| Crystal | Symmetry | Case | Functional | Remark | Result | observed |
|---|---|---|---|---|---|---|
| Al3BN2P2 | P-4m2 | +2.4% biaxial strain in the (001) plane | QSGW | - | calculated smallest valence-to-conduction band gap at the same k-point 1.996 eV | - |
| tetragonal NiScSrAs₂ | I4̄m2, No. 119 | - | PBEsol+DMFT | - | largest lasting magnetic moment of any d shell in the paramagnetic regime 0.383 μ_B; largest equal-time local magnetic moment of any d shell 1.039 μ_B; quasiparticle mass enhancement factor m*/m_b 1.927 | - |
| β-divanadium pentoxide | P2₁/m, No. 11 | (001) in-plane biaxial strain of +2.4% | rVV10 | - | volume 11.9 Å³/atom | unstrained V2O5 (Pmmn): volume = 12.65 Å³/atom (diffraction) |
| rhombohedral NbBiBa₂O₆ | R3̄, No. 148 | (0001) in-plane biaxial strain of +2% | DFT (LDA) | - | calculated smallest valence-to-conduction band gap at the same k-point 2.084 eV | NbBiBa2O6 (double perovskite, R-3): smallest direct gap = 3.24 eV (film, UV-vis transmission and reflection) |
| AgMgBO3 | P-1 | - | DFT-HSE06 | - | calculated E_gap 3.00 eV | - |
| monoclinic Zr₃S₃SeTe₂ | Cm, No. 8 | (001) in-plane biaxial strain of +1.5% | rVV10 | - | lowest zone-center optical phonon frequency (negative if imaginary) 32.04 cm^-1 | - |
| monoclinic Zn₃HgTeSe₃ | Pm, No. 6 | - | Stillinger-Weber (force field) | - | Hill-averaged shear modulus G_H 27.45 GPa; Hill-averaged Young's modulus 72.29 GPa; polycrystalline Poisson's ratio ν (Hill average) 0.317; polycrystalline P-wave velocity 4.058 km s⁻¹; speed of sound (shear waves, polycrystal) 2.102 km s⁻¹; θ_D^el 238.2 K | - |
| cubic SnPtPdSc | F4̄3m, No. 216 | - | MS-PBEl | - | volume 17.5 Å³/atom | - |
| orthorhombic BiInO₄ | Cmmm, No. 65 | (001) in-plane biaxial strain of +1.5% | SevenNet-l3i5 (machine-learned potential) | without LO-TO splitting | highest optical phonon frequency at Γ 583 cm^-1 | - |
| rhombohedral RhK₂CsCl₆ | R3̄, No. 148 | at 6 GPa | DFT-PBEsol | without LO-TO splitting | highest optical phonon frequency at Γ 336 cm^-1 | - |
| hexagonal ScN (scandium(III) nitride) | P6̄m2, No. 187 | - | r²SCAN+rVV10 | - | volume 11.6 Å³/atom | ScN (Fm-3m): volume = 10.94 Å³/atom (diffraction) |
| Rb2TeO3 | P321 | +0.75% biaxial strain in the (0001) plane | HISS | - | lowest zone-center optical phonon frequency (negative if imaginary) 55.89 cm^-1 | - |